Sc2O3 (P63/mmc), on the lattice of In2O3 by MACE-MPA-0 (machine-learned potential) (remark: without LO-TO splitting) → ω_max(Γ) 549 cm-1; vs experiment: unstrained Sc2O3 (Ia-3): highest zone-centre phonon 669 cm⁻¹ (powder, Raman)
Mn2Pb3Se2Te3 (R3m) by r2SCAN meta-GGA (remark: not the ground state; without LO-TO splitting) → ω_max(Γ) 167 cm-1